PBEsol run on Al3BP3As (Pmm2, orthorhombic), +1.5% isotropic strain within the (001) plane finished: volume = 18.8 Å3/atom
PET-OMAD-S (machine-learned potential) run on RbBe2BO3F2 (R32, rhombohedral) finished: volume = 12.6 Å3/atom; vs experiment: volume 12.53 Å³/atom (293 K, diffraction)
r2SCAN+rVV10 run on CrZrWN3 (P3m1, trigonal) finished: volume = 10.1 Å3/atom
PET-OMAD-S (machine-learned potential) run on MgZnO2 (Cmmm, orthorhombic) finished: volume = 12.4 Å3/atom
PET-OMAD-S (machine-learned potential) run on La3YS6 (P3m1, trigonal) finished: volume = 25.2 Å3/atom
HSE06 run on Rb2CsKAg4Te4 (C2/m, monoclinic) finished: volume = 35.5 Å3/atom
PBEsol run on ScZnAsO (P4/nmm) finished: volume = 15.1 Å3/atom
HSE06 run on SrFePtP2 (I-4m2, tetragonal) finished: volume = 17.6 Å3/atom
SCAN run on Mg6Ir2Au (P-3m1) finished: volume = 16.5 Å3/atom
LDA run on AgCu3 (Pmmm, orthorhombic) finished: volume = 12.2 Å3/atom
MS-B86bl run on Sr2PdAuN (P4/mmm, tetragonal) finished: volume = 23.0 Å3/atom
LDA run on WPt (Pmma, orthorhombic) finished: volume = 14.7 Å3/atom